Computed values

With GGA-PBEsol, we obtain for the (11-20) surface of PtPd2Au in C2/m, No. 12 (6.9 Å thick layer) a density of states N(E) averaged over approximately EF ± 0.2 eV of 1.536 states/eV per atom.
Calculations on Sr substituting for K in KGeTe3 in P-1 (1 in 6) with r²SCAN yield an energy of substitution of -0.89 eV.
Calculations on the (010) surface of Cu2HfS3 in P21/m, No. 11 (9.1 Å thick layer) with GGA-PBEsol yield an electron affinity χ of 4.85 eV.
With HSE12, we obtain for an indium-for-hafnium substitution (In_Hf) in SrHfO3 in Pnma, No. 62 (on 1 of 8 sublattice sites) a calculated widest gap in the density of states around EF of 5.672 eV, a calculated energy gap between occupied and unoccupied states of 0.000 eV, a total magnetization of the cell of 1 Bohr magnetons and a max. atomic spin moment ms of 0.157 Bohr magnetons. When SrHfO3 (Pnma) is measured, the band gap is 6.1 eV (film, spectroscopic ellipsometry).
With PET-OMAD-S (machine-learned potential), we obtain for Zr5Al in P-62m, No. 189 a formation energy per atom of -0.15 eV per atom.
Calculations on the (100) surface of K2CdSiTe4 in I-42m, No. 121 (12.7 Å thick layer) with LDA yield an E_vac − E_VBM of 5.45 eV.
With HISS, we obtain for Ti4AuZnC2 in P-6m2 a calculated band gap of 0.00 eV.
With GGA-PBEsol, we obtain for the (110) surface of Ba2YMoO6 in Fm-3m, No. 225 (8.8 Å thick layer) a surface energy γ of 1.26 J/m^2.